First-principles data

Ba2P4Si in I-42d, #122
functional: r²SCAN
net magnetization: 0.00 μB/atom

Sc2Be3C3 in P63/mmc
functional: r²SCAN
net magnetization: 0.00 μB/atom

LiSr3RuO6 (lithium strontium ruthenium oxide) in R-3c, #167
functional: r²SCAN
net magnetization: 0.00 μB/atom

As2TeS2 in Pnma
functional: r2SCAN+rVV10
net magnetization: 0.00 μB/atom

MgIn2SnTe4 (magnesium indium tin telluride) in I-42m, #121
functional: r2SCAN+rVV10
net magnetization: 0.00 μB/atom

SrMn7O8 (strontium manganese oxide) in P21, #4
functional: r2SCAN+U
net magnetization: 0.00 μB/atom

Cu2O7P2 in Cmcm, #63
functional: r2SCAN+rVV10
net magnetization: 0.00 μB/atom

Zr4V3CrAs4 (zirconium vanadium chromium arsenide) in Pmmm, #47
functional: r²SCAN
net magnetization: 0.09 μB/atom

As3SbTh3 in P213, #198
functional: r2SCAN+rVV10
net magnetization: 0.00 μB/atom

GaReI6 (gallium rhenium iodide) in P21/m, #11
functional: r2SCAN+rVV10
net magnetization: 0.00 μB/atom

Mn4IrAl intermetallic in Amm2, #38
functional: r²SCAN
net magnetization: 0.00 μB/atom

Ga2S5Si in Pc, #7
functional: r2SCAN+rVV10
net magnetization: 0.00 μB/atom

Cs4CuGaTe4 in Pban
functional: r2SCAN+rVV10
net magnetization: 0.00 μB/atom

Ge2In2Te in I41/amd, #141
functional: r2SCAN+rVV10
net magnetization: 0.00 μB/atom

CaTiSe2 (calcium titanium selenide) in R-3m, #166
functional: r²SCAN
net magnetization: 0.00 μB/atom

SrNbWTe5 (strontium niobium tungsten telluride) in P21/m, #11
functional: r²SCAN
net magnetization: 0.00 μB/atom

ReFeNi2 intermetallic in P4/mmm, #123
functional: r²SCAN
remark: the magnetic order is undecided
net magnetization: 0.00 μB/atom

Bi3SbTe6 in P21/m, #11
functional: r2SCAN+rVV10
net magnetization: 0.00 μB/atom

Cr7Ge (chromium germanide) in Pm-3, #200
functional: r²SCAN
remark: the magnetic order is undecided
net magnetization: 0.26 μB/atom

ZrCoPd2 intermetallic in P3m1, #156
functional: r²SCAN
remark: the magnetic order is undecided
net magnetization: 0.00 μB/atom

AgCo2InTe6 (silver cobalt indium telluride) in R-3m, #166
functional: r2SCAN+rVV10
net magnetization: 0.00 μB/atom

MoN8 in P4/mcc
functional: r²SCAN
net magnetization: 0.00 μB/atom

Ni2Ga2O5 (nickel gallium oxide) in P2, #3
functional: r2SCAN+U
remark: the magnetic order is undecided
net magnetization: 0.06 μB/atom

CsSrI3 in Cmcm
functional: r²SCAN
net magnetization: 0.00 μB/atom

Fe3Co3Pt2 intermetallic in Amm2, #38
functional: r²SCAN
net magnetization: 1.97 μB/atom

NbWCo intermetallic in Imma, #74
functional: r²SCAN
net magnetization: 0.00 μB/atom

2H-NbS2
functional: r²SCAN
net magnetization: 0.00 μB/atom

L10 FePd in P4/mmm, #123
functional: r²SCAN
net magnetization: 1.75 μB/atom
experiment: FePd (alloy, Fm-3m): saturation moment per atom 1.685 μB (magnetic induction)

HfTiSe3 (hafnium titanium selenide) in P3m1, #156
functional: r2SCAN+rVV10
net magnetization: 0.01 μB/atom

ZnTe (zinc telluride) in P4/nmm, #129
functional: r2SCAN+rVV10
net magnetization: 0.00 μB/atom

S3ScSi in R-3, #148
functional: r2SCAN+rVV10
net magnetization: 0.00 μB/atom

TiWSn2 intermetallic in P-3m1, #164
functional: r²SCAN
net magnetization: 0.07 μB/atom